In experiments on Ga2S3 (Cc), the band gap is 3.05 eV (monoclinic, single crystal, 300 K, thermoreflectance). According to HSE06@PBE, monoclinic Ga₂S₃ has a calculated minimum direct band gap of 2.600 eV.

According to DFT (r2SCAN), cubic FeCo₃(111) surface [Pm-3m, no. 221] (8.0 Å thin film) has a γ_surf of 2.49 J m-2.

According to DFT (PBEsol), monoclinic In₂Ga₃As₂N₃ [C2, no. 5] (remark: doubtful) has a Hill-averaged shear modulus GH of 53.02 GPa, an E_VRH of 136.8 GPa, a ν_VRH of 0.290, a Vickers hardness HV from an empirical formula of 8.006 GPa, a vL (polycrystal) of 5.372 km s⁻¹ and a polycrystalline transverse sound velocity of 2.920 km s⁻¹.

At the DFT (PBEsol) level, γ-SnF₂(001) surface (10.2 Å thin film) shows a nearest-neighbor distance averaged over all atoms of 2.089 angstrom, an extent of the slab's atomic coordinates along the surface normal of 8.081 angstrom and a closest atom–atom distance of 2.062 angstrom.

According to hybrid DFT (HSE06), a sheet of BiSb₃Te₃Se₃ has an ionization energy of 5.26 eV.

According to rVV10, cubic NbNiSi [F-43m, no. 216] (remark: doubtful) has a density of states N(E) averaged over approximately EF ± 0.4 eV of 0.837 states/eV per atom.

At the DFT (PBEsol) level, monoclinic SrCa₃O₄(010) surface [C2/m, no. 12] (3.4 Å thin film) shows a nearest-neighbor distance averaged over all atoms of 2.156 angstrom, an extent of the slab's atomic coordinates along the surface normal of 2.417 angstrom and a closest atom–atom distance of 2.133 angstrom.

According to DFT (LDA), a (100) film of AgAl₃ (~10 Å thick ({111} of the parent cubic lattice)) has a density of states N(E) averaged over approximately EF ± 0.2 eV of 0.343 states/eV per atom.

At the HSEsol level, trigonal InGaPAs(11-20) surface [P3m1, no. 156] (4.1 Å thin film) shows an electron affinity of 3.53 eV.

At the DFT (LDA) level, the (010) surface of Zr3TiN2 [Amm2] (11.5 Å film) shows a density of states N(E) averaged over approximately EF ± 0.2 eV of 0.841 states/eV per atom.

According to rigid-ion Morse (force field), rhombohedral MnZrO₃ [R3c, no. 161] (remark: not the ground state) has a single-crystal elastic constant C44 of 117.7 GPa, a ν_VRH of 0.276, a vL (polycrystal) of 7.591 km s⁻¹, a polycrystalline transverse sound velocity of 4.224 km s⁻¹ and a Debye temperature from elastic constants of 605.7 K.

At the rev-vdW-DF2 level, a sheet of monoclinic Sb₄SSe₃Te₂ [Cm, no. 8] (2 ML) (remark: doubtful) shows an electron affinity of 5.56 eV.

According to hybrid DFT (HSE06), the (100) surface of Al5As4Sb [I-4m2] (8.2 Å film) has an ionization energy of 5.45 eV.

According to DFT (PBEsol), a neutral missing P atom in tetragonal InB₂P₂As [I-4m2, no. 119] (30-atom supercell) has a greatest distance moved by any host atom of 0.472 angstrom.

According to PBE+D3(BJ), a vanadium dopant on a Mo site in hexagonal TaMoSe₄ [P-6m2, no. 187] (1-in-4 doping, with -0.75% equibiaxial strain parallel to (0001)) has a unit cell dimension a of 3.328 angstrom, a c-axis length of 12.64 angstrom, a mean distance between the dopant and its 6 nearest neighbours of 2.490 angstrom and a relative change in volume per atom of -0.555 %.

At the DFT (PBE) level, monoclinic CSi₃ [P2/m, no. 10] shows a density of states N(E) averaged over approximately EF ± 0.4 eV of 0.157 states/eV per atom.

According to DFT (PBEsol), rhombohedral Li₄Au₂SiSn [R3m, no. 160] has a unit cell dimension a of 4.412 angstrom and a c-axis length of 21.76 angstrom.

Experimentally, AlTaO4 (C2/m) has a volume of 11.73 Å³/atom (diffraction). At the DFT (PBEsol) level, orthorhombic AlTaO₄ [Cmmm, no. 65] shows a V/N of 10.4 Å^3/atom.

At the PET-OMat-S (machine-learned potential) level, orthorhombic Cu₄Ag₂GaSn [Amm2, no. 38] shows a Hill-averaged shear modulus GH of 28.52 GPa, an E_VRH of 77.92 GPa, a maximum zone-centre phonon frequency ω_max of the modelled cell of 206.6 cm^-1, a Cu₆GaSn–Ag₆GaSn mixing energy (P-6m2 endmembers as reference) of 40.41 meV atom⁻¹, a ν_VRH of 0.366 and a vL (polycrystal) of 3.881 km s⁻¹.

According to SevenNet-l3i5+D3(BJ) (machine-learned potential), pseudobrookite-type MgTi₂O₅(001) surface (9.9 Å thin film) has a γ_surf of 1.40 J m-2.

According to DFT (PBEsol), Sn2P2IBr [Cm] has a theoretical density of 4.894 g/cm^3, a nearest-neighbor distance averaged over all atoms of 2.663 angstrom, a unit cell dimension a of 12.94 angstrom, a unit cell dimension b of 7.672 angstrom, a c-axis length of 8.937 angstrom and a β (conventional cell) of 129.3 degrees.

According to MACE-MPA-0 (machine-learned potential), a neutral Pt-on-Ga antisite defect in cubic PtInGa [F-43m, no. 216] (24 atoms per supercell, pure elements as reference) has a defect formation enthalpy ΔHf of 0.59 eV.

In experiments on bulk MgGeO3 (Pbca), the optical gap is 5.68 eV (polycrystal, 295 K, diffuse reflectance). At the HSE06@PBE level, perovskite MgGeO₃(100) surface [Pnma, no. 62] (10.3 Å thin film) shows a calculated minimum direct band gap of 3.773 eV.

At the PBEsol+U level, a Cu dopant on a Mg site in cubic perovskite KMgF₃ (1 of 8 replaced) shows a total magnetic moment per cell of 0.999 μB and a maximum atom-resolved spin moment of 0.753 μB.